Ta3NbSi2 (Cmcm)
functional: r2SCAN meta-GGA
volume: 16.1 Å³/atom

calcium fluoride CaF$_2$ (P4$_2$/mnm)
functional: HSE06 hybrid DFT
volume: 16.1 Å³/atom
lab value: CaF2 (Fm-3m): volume = 13.59 Å³/atom (diffraction)

hcp Cu (P63/mmc), +4.5% biaxial strain in the (0001) plane
functional: MACE-MPA-0 (machine-learned potential)
volume: 12.8 Å³/atom
lab value: unstrained Cu (Fm-3m): volume = 11.81 Å³/atom (diffraction)

Al3GaPAs3 (Cm)
functional: PET-OMAD-S (machine-learned potential)
volume: 22.2 Å³/atom

ordered BaGeAs$_{0.5}$P$_{1.5}$ (C2), -1.6% axial strain in the [001] direction
functional: HSE06 hybrid DFT
volume: 26.4 Å³/atom

C$_4$Cl$_4$S$_3$ (P$\bar{1}$), -0.75% (001) biaxial strain
functional: r²SCAN+rVV10
volume: 20.1 Å³/atom
lab value: unstrained C4Cl4S3 (P-1): volume = 21.18 Å³/atom (180 K, diffraction)

InGa2B2Bi5 (R3m), +2.4% biaxial strain in the (0001) plane
functional: r2SCAN meta-GGA
volume: 29.7 Å³/atom

Y3Mg4Al2 (C2/m)
functional: DFT (PBEsol)
volume: 23.6 Å³/atom

InGa$_5$P$_2$Sb$_4$ (P3m1), 2 GPa
functional: DFT (PBEsol)
volume: 25.7 Å³/atom

intermetallic BaInSn$_4$ (Immm)
functional: MACE-MPA-0 (machine-learned potential)
volume: 31.2 Å³/atom

V6MnCo (Cmmm)
functional: DFT (PBEsol)
volume: 12.0 Å³/atom

MgCd$_5$Se$_2$Te$_4$ (P3m1)
functional: r2SCAN meta-GGA
volume: 32.8 Å³/atom

RbAlP (C2/m), +0.8% uniaxial strain along [010]
functional: DFT (PBEsol)
volume: 25.3 Å³/atom

intermetallic Au$_6$CdBi (Pmm2)
functional: PET-OMat-S (machine-learned potential)
volume: 19.9 Å³/atom

Na$_2$CN$_2$ (C2/m), +2% (001) biaxial strain
functional: DFT (PBEsol)
volume: 13.1 Å³/atom

manganese aluminum boride MnAlB (C2/m)
functional: DFT (PBEsol)
volume: 10.2 Å³/atom

ordered In$_2$Se$_{0.5}$S$_{0.5}$ (R$\bar{3}$m)
functional: DFT (PBEsol)
volume: 25.4 Å³/atom

BeCd$_2$Te$_2$Se (Cm)
functional: r2SCAN meta-GGA
volume: 28.9 Å³/atom

ordered Cs$_{0.5}$Na$_{0.5}$MgP (P4mm)
functional: r2SCAN meta-GGA
volume: 27.2 Å³/atom

ordered Ga$_{0.8}$Al$_{0.2}$Sb (Cm)
functional: r2SCAN meta-GGA
volume: 29.0 Å³/atom

intermetallic CoSn$_4$ (P4/nbm), +1% (001) biaxial strain
functional: PET-MAD-S 1.6 (machine-learned potential)
volume: 23.0 Å³/atom

orthorhombic Cu2ZnGeS4
functional: MACE-MPA-0+D3(BJ) (machine-learned potential)
volume: 18.4 Å³/atom

silver copper antimonide AgCu$_2$Sb$_4$ (R$\bar{3}$m)
functional: HSE06 hybrid DFT
remark: doubtful: it relaxed to a cell whose proportions differ from the given one's by over 8%
volume: 22.5 Å³/atom

Cd2Zr3O8 (C2/m), +0.5% biaxial strain in the (010) plane
functional: PET-MAD-S 1.6 (machine-learned potential)
volume: 14.2 Å³/atom

chromium aluminum fluoride CrAlF$_6$ (P4/mmm), P4/mmm configuration, 67% heteroatomic pairs
functional: r2SCAN meta-GGA
volume: 12.7 Å³/atom

niobium boride Nb$_3$B$_2$ (P4/mbm)
functional: OFR2
volume: 12.5 Å³/atom

Sr$_2$ZnPBi (Cmc2$_1$), 2 GPa
functional: SOGGA11
volume: 29.5 Å³/atom

C$_{18}$H$_{10}$Cl$_2$O$_2$S$_2$ (P$\bar{1}$), -0.75% axial strain in the [100] direction
functional: r²SCAN+D3(BJ)
volume: 10.9 Å³/atom
lab value: unstrained C18H10Cl2O2S2 (P-1): volume = 11.20 Å³/atom (130 K, diffraction)

ordered Hg$_{0.4}$Cd$_{0.6}$Te (R3m)
functional: PET-MAD-S 1.6 (machine-learned potential)
volume: 35.3 Å³/atom

monoclinic BaBiO$_3$ (C2/m), 6 GPa
functional: DFT (PBEsol)
volume: 15.6 Å³/atom
lab value: BaBiO3 (C2/m) at ambient pressure: volume = 16.51 Å³/atom (diffraction)

ordered ZnSe$_{0.5}$Te$_{0.5}$ (P3m1)
functional: PET-OMAD-S (machine-learned potential)
volume: 25.2 Å³/atom

Mn2FeNi2CoAl2 (P-4m2)
functional: r2SCAN meta-GGA
remark: doubtful: the cells may be in different spin or electronic states, so their differences needn't come from the stated change
volume: 11.7 Å³/atom